DFT results

Calculations on tetragonal CIn<sub>2</sub>KSb (P4mm) (under biaxial strain of +1.5% in the (001) plane) with DFT-LDA (remark: doubtful) yield a density of states within about 0.2 eV of the Fermi level of 0.331 states/eV per atom.
Calculations on Cu3AgCl4 (P-43m) with HSE06 hybrid DFT yield a theoretical band gap of 2.23 eV.
Calculations on hexagonal sodium niobium selenide (NaNbSe<sub>2</sub>) (P6<sub>3</sub>/mmc) (under biaxial strain of +2.4% in the (0001) plane) with GW (G0W0 from PBEsol) yield a theoretical band gap of 0.80 eV.
With GGA-PBEsol, we obtain for orthorhombic gallium aluminum arsenide (Ga<sub>2</sub>AlAs<sub>3</sub>) (Imm2) (under uniaxial strain of -0.8% in the [010] direction) a theoretical smallest direct gap of 0.840 eV.
Calculations on rhombohedral Br<sub>3</sub>Cl<sub>3</sub>CsKPt (R3m) with PET-MAD-S 1.6 (machine-learned potential) yield an elastic constant C44 of 4.93 GPa.
Calculations on tetragonal aluminium thiophosphate (P-42c) with PBE+D3(BJ) yield a theoretical smallest direct gap of 2.808 eV.
With GGA-PBE, we obtain for trigonal ordered ZnSe<sub>0.75</sub>Te<sub>0.25</sub> (P3m1) a mean electron effective mass of 0.08 electron masses.
With GGA-PBEsol, we obtain for trigonal barium strontium oxide (BaSr<sub>2</sub>O<sub>3</sub>) (P-3m1) (under uniaxial strain of -2% in the [0001] direction) (remark: without LO-TO splitting) a highest zone-center phonon frequency of 423 cm⁻¹.
Calculations on cubic rubidium mercury chromium fluoride (Rb<sub>2</sub>HgCrF<sub>6</sub>) (Fm-3m) with WC yield a net magnetic moment of 0.23 μB per atom.
Calculations on rhombohedral LiS<sub>6</sub>SbTi<sub>2</sub> (R3) (under uniaxial strain of +0.75% in the [0001] direction) with PBE0 yield a theoretical smallest direct gap of 1.941 eV.
With GGA-PBE, we obtain for orthorhombic ordered Ge<sub>0.75</sub>Si<sub>0.25</sub>O<sub>2</sub> (Cmmm) (under biaxial strain of +1% in the (001) plane) a mean electron effective mass of 0.25 electron masses.
Calculations on monoclinic Hg<sub>3</sub>PbSe<sub>2</sub>Te<sub>2</sub> (Cm) with MACE-MPA-0 (machine-learned potential) yield a volume of 36.7 Å³ per atom.
Calculations on Ti4VC5 (R-3m) with PET-OMat-S (machine-learned potential) yield a volume of 9.9 Å³ per atom.
Calculations on monoclinic C<sub>7</sub>GeSi<sub>8</sub> (Pm) (under biaxial strain of +0.5% in the (001) plane) with GGA-PBE yield a volume of 11.7 Å³ per atom.
With PET-OMAD-S (machine-learned potential), we obtain for WAsBi (Pmn21) a formation energy of 0.40 eV per atom.
With r2SCAN meta-GGA, we obtain for W2MoC3 (P-6m2) a volume of 10.4 Å³ per atom.
With revPBE, we obtain for alpha-tungsten silicide (remark: without LO-TO splitting) a highest zone-center phonon frequency of 438 cm⁻¹. Experimentally, WSi2 (I4/mmm) has a highest zone-centre phonon of 450 cm⁻¹ (film, Raman scattering).
With DFT-LDA, we obtain for B2 rhodium aluminide (Pm-3m) (under an applied pressure of 10 GPa) a density of states within about 0.2 eV of the Fermi level of 0.234 states/eV per atom and a mean Fermi velocity of 6.213 10⁵ m/s.
With r2SCAN meta-GGA, we obtain for orthorhombic rubidium thallium nickel oxide (RbTlNiO<sub>2</sub>) (Cccm) a largest spin moment on one atom of 1.650 μB.
With GGA-PBEsol, we obtain for hexagonal ordered Sn<sub>0.5</sub>Ge<sub>0.5</sub> (P6<sub>3</sub>mc) (under uniaxial strain of -1.6% in the [11-20] direction) a theoretical band gap of 0.00 eV.
With PET-OMat-S (machine-learned potential), we obtain for monoclinic hafnium tantalum niobium nitride (HfTaNb<sub>2</sub>N<sub>4</sub>) (C2/m) (uniaxial strain ∥ [100]: +2%, transverse dimensions constant) an energy relative to the unstrained cell of 5.234 meV/atom and a uniaxial stress, positive in tension of 7.393 GPa.
Calculations on rhombohedral AgCu<sub>5</sub>Al<sub>2</sub> intermetallic (R-3m) with BLYP yield a volume of 14.1 Å³ per atom.
With DFT-LDA, we obtain for cubic indium trifluoride (Pm-3m) (under biaxial strain of -1% in the (110) plane) an energy relative to the unstrained cell of 1.692 meV/atom and a mean in-plane stress, positive in tension of -1.578 GPa.
With PET-OMat-S (machine-learned potential), we obtain for tetragonal ordered Sc<sub>0.5</sub>Al<sub>0.5</sub>N (P4/mmm) (under uniaxial strain of +1% in the [100] direction) (remark: without LO-TO splitting) a highest zone-center phonon frequency of 633 cm⁻¹.
With optB88-vdW, we obtain for rock-salt HfN (Fm-3m) (+1.2% biaxial strain in the (001) plane) (remark: without LO-TO splitting) a highest zone-center phonon frequency of 503 cm⁻¹.
Calculations on a two-dimensional crystal of zinc(II) chloride with GGA-PBE (remark: without LO-TO splitting) yield a highest zone-center phonon frequency of 286 cm⁻¹.
Calculations on monoclinic PtS<sub>2</sub>Se<sub>2</sub>Zr (P2/m) with rev-vdW-DF2 yield a theoretical band gap of 0.34 eV.
Calculations on tetragonal ordered Mg<sub>0.2</sub>Cd<sub>0.8</sub>S (I-4m2) with r2SCAN meta-GGA yield a theoretical smallest direct gap of 1.945 eV.
Calculations on Sn3Ge2Pb (P3m1) with r2SCAN meta-GGA yield a theoretical band gap of 0.00 eV.
Calculations on monoclinic BIn<sub>2</sub>N<sub>4</sub>Sc (C2/m) with r2SCAN meta-GGA (remark: doubtful) yield a hole mass (harmonic mean over directions) of 0.685 m_e.
With PET-OMat-S (machine-learned potential), we obtain for monoclinic B<sub>4</sub>N<sub>3</sub>P (Cm) a formation energy of -0.64 eV per atom.
With r2SCAN+rVV10, we obtain for rutile niobium(IV) oxide a density of states within about 0.2 eV of the Fermi level of 0.462 states/eV per atom.